Calculated properties

1. Sc2InN3 (space group #71), uniaxial strain ε = -2.4% along [100]: SevenNet-l3i5 (machine-learned potential) cell volume per atom 11.9 Å3/atom
2. ScYOsMg (space group #216): PBE cell volume per atom 20.4 Å3/atom
3. TiWN (space group #8), -0.75% (001) biaxial strain: PBEsol cell volume per atom 11.8 Å3/atom
4. wurtzite GaAs (space group P63mc): r2SCAN+D3(BJ) cell volume per atom 22.6 Å3/atom [lab value: GaAs (F-43m): volume = 22.59 Å³/atom (diffraction)]
5. LaYPt4Ga4 (space group #99): PET-OMat-S (machine-learned potential) cell volume per atom 19.3 Å3/atom
6. TiWRh3Co3 (space group #115): SevenNet-0 (machine-learned potential) cell volume per atom 13.2 Å3/atom
7. GaAlP2 (space group P3m1), at 4 GPa: GFN1-xTB (tight binding) cell volume per atom 20.8 Å3/atom
8. orthorhombic BaI2 (space group Pnma), +2.25% uniaxial strain along [100]: PET-OMat-S (machine-learned potential) cell volume per atom 44.7 Å3/atom [lab value: unstrained BaI2 (Pnma): volume = 42.18 Å³/atom (diffraction)]
9. Be2Mn (space group P63/mmc), +0.8% biaxial strain in the (0001) plane: PET-MAD-S 1.6 (machine-learned potential) cell volume per atom 8.2 Å3/atom
10. GaB7N4As4 (space group #25): GFN1-xTB (tight binding) cell volume per atom 12.7 Å3/atom
11. sodium orthostannate (space group #2), uniaxial strain ε = -2% along [001]: PBE cell volume per atom 15.5 Å3/atom [lab value: unstrained Na4SnO4 (P-1): volume = 15.05 Å³/atom (293 K, diffraction)]
12. Cs2LiBiCl6 (space group #123): LDA cell volume per atom 28.8 Å3/atom
13. HfZr3O8 (space group P-4m2), +2% uniaxial strain along [110]: PET-MAD-S 1.6+D3(BJ) (machine-learned potential) cell volume per atom 11.3 Å3/atom
14. Gd2CuO4 (space group I4/mmm), +3% biaxial strain in the (001) plane: MACE-MPA-0 (machine-learned potential) cell volume per atom 13.6 Å3/atom [lab value: unstrained Gd2CuO4 (I4/mmm): volume = 12.75 Å³/atom (diffraction)]
15. Cs2Tl2I3Cl3 (space group #160), +0.5% (0001) biaxial strain: PBEsol cell volume per atom 40.0 Å3/atom
16. Ru2Rh (space group #15), uniaxial strain ε = +2.4% along [001]: PET-OMat-S (machine-learned potential) cell volume per atom 14.0 Å3/atom
17. TaN (space group P63/mmc): r2SCAN cell volume per atom 10.7 Å3/atom [lab value: volume = 9.89 Å³/atom (diffraction)]
18. Cd6S3Se2Te (space group #156): MACE-MPA-0 (machine-learned potential) cell volume per atom 29.2 Å3/atom
19. ZrNbCN (space group P4/mmm): r2SCAN cell volume per atom 11.8 Å3/atom
20. aluminum antimonide: PBE+D3(BJ) cell volume per atom 29.2 Å3/atom [lab value: volume = 28.86 Å³/atom (diffraction)]
21. tungsten triselenide (space group #127), -1.5% (001) biaxial strain: PBE+D3(BJ) cell volume per atom 32.7 Å3/atom
22. CuInSSe (space group #24), -3% (001) biaxial strain: LDA cell volume per atom 21.3 Å3/atom
23. W2Zr2SeTe7 (space group Pm): rev-vdW-DF2 cell volume per atom 26.9 Å3/atom
24. iron platinum (space group #221): PBE (remark: not the ground state) cell volume per atom 14.3 Å3/atom [lab value: FePt (P4/mmm): volume = 13.70 Å³/atom (diffraction)]